{"formula": "In3P2As", "sg": "I-4m2, No. 119", "xc": "GFN1-xTB (tight binding)", "bulk modulus [GPa]": 62}
{"formula": "Ba3ZrSn2O9", "sg": "Cmmm, No. 65", "xc": "rigid-ion Morse (force field)", "bulk modulus [GPa]": 162}
{"formula": "ordered PbSi0.5Ge1.5", "sg": "P3m1, No. 156", "xc": "PET-OMat-S (machine-learned potential)", "bulk modulus [GPa]": 43}
{"formula": "Hg6SeS2Te3", "sg": "P31m, No. 157", "xc": "Stillinger-Weber (force field)", "bulk modulus [GPa]": 49}
{"formula": "Be3La2P4", "sg": "P-6m2, No. 187", "xc": "AM05", "bulk modulus [GPa]": 68}
{"formula": "WNbC", "sg": "R3m", "xc": "PET-MAD-S 1.6 (machine-learned potential)", "bulk modulus [GPa]": 258}
{"formula": "Hf2Ta3N5", "sg": "R-3m, No. 166", "xc": "PET-OMat-S (machine-learned potential)", "bulk modulus [GPa]": 287}
{"formula": "Cu", "sg": "Fm-3m", "xc": "PW91", "bulk modulus [GPa]": 138, "experiment": "bulk modulus 140 GPa (293 K, soft)"}
{"formula": "α-Fe", "xc": "r²SCAN", "remark": "doubtful", "bulk modulus [GPa]": 175, "experiment": "bulk modulus 169.8 GPa (293 K, soft iron)"}
{"formula": "NaSrIn3P4", "sg": "P-43m, No. 215", "xc": "GGA-PBE", "bulk modulus [GPa]": 44}
{"formula": "rocksalt VC", "xc": "SCAN", "bulk modulus [GPa]": 337}
{"formula": "PdNi3Si8", "sg": "Cmmm, No. 65", "xc": "SevenNet-0 (machine-learned potential)", "bulk modulus [GPa]": 138}
{"formula": "HfWC", "sg": "P3m1, No. 156", "xc": "vdW-DF2", "bulk modulus [GPa]": 215}
{"formula": "ordered Ga0.5Al0.5Ni", "sg": "Fm-3m, No. 225", "xc": "GGA-PBEsol", "bulk modulus [GPa]": 176}
{"formula": "TaRhCo2", "sg": "P4/mmm, No. 123", "xc": "SevenNet-0 (machine-learned potential)", "bulk modulus [GPa]": 223}
{"formula": "CdZnS2", "sg": "Pmc21", "xc": "GGA-PBE", "bulk modulus [GPa]": 61}
{"formula": "WC-type NbN", "xc": "GGA-PBEsol", "bulk modulus [GPa]": 339, "experiment": "NbN (hexagonal epsilon-NbN, P63/mmc): bulk modulus 373.3 GPa (ceramic, 300 K, ultrasonic interferometry)"}
{"formula": "ReO3-type WO3", "xc": "GGA-PBEsol", "bulk modulus [GPa]": 247, "experiment": "WO3 (P21/c): bulk modulus 27 GPa"}
{"formula": "ScN", "sg": "Fm-3m, No. 225", "case": "same cell size and shape as InN", "xc": "PET-OMat-S (machine-learned potential)", "bulk modulus [GPa]": 112, "experiment": "ScN (Fm-3m): bulk modulus 221 GPa (powder, synchrotron XRD in a diamond anvil cell to 53.9 GPa)"}
{"formula": "SnTiO3", "sg": "Pm-3m, No. 221", "case": "same cell size and shape as SnZrO3", "xc": "PBE+U", "bulk modulus [GPa]": 82, "experiment": "SnTiO3 (R-3): bulk modulus 23 GPa (synchrotron powder diffraction in a diamond anvil cell to 19 GPa)"}
{"formula": "beta-MgPd3", "sg": "Pm-3m, No. 221", "xc": "GGA-PBE", "bulk modulus [GPa]": 128}
{"formula": "CoCuAl2", "sg": "R3m, No. 160", "xc": "PET-OMat-S (machine-learned potential)", "bulk modulus [GPa]": 115}
{"formula": "Pd2Ni2SiGe3", "sg": "Pm", "xc": "MACE-MPA-0 (machine-learned potential)", "bulk modulus [GPa]": 125}
{"formula": "ordered SnS0.5Se0.5", "sg": "R-3m, No. 166", "xc": "DFT-LDA", "bulk modulus [GPa]": 64}
{"formula": "Mo3InTe3", "sg": "P63/m", "xc": "PET-OMAD-S (machine-learned potential)", "bulk modulus [GPa]": 37}
{"formula": "ZrMoSi4", "sg": "Cmme", "xc": "PET-OMAD-S (machine-learned potential)", "bulk modulus [GPa]": 153}
{"formula": "Mg2Cu3O5", "sg": "Imm2", "xc": "MACE-MPA-0 (machine-learned potential)", "bulk modulus [GPa]": 117}
{"formula": "B1 YN", "xc": "GGA-PBE", "bulk modulus [GPa]": 158}
{"formula": "YScSi2O7", "sg": "C2/c, No. 15", "case": "ordered, space group C2, 33% unlike pairs", "xc": "SevenNet-0 (machine-learned potential)", "bulk modulus [GPa]": 147}
{"formula": "TiSi4C5", "sg": "I-4m2, No. 119", "xc": "PET-MAD-S 1.6 (machine-learned potential)", "bulk modulus [GPa]": 201}
{"formula": "body-centered cubic Mo", "xc": "GGA-PBE", "bulk modulus [GPa]": 259, "experiment": "bulk modulus 261.2 GPa (bcc, polycrystal, 293 K)"}
{"formula": "TaNbCN", "sg": "Pmm2", "xc": "PET-OMat-S (machine-learned potential)", "bulk modulus [GPa]": 301}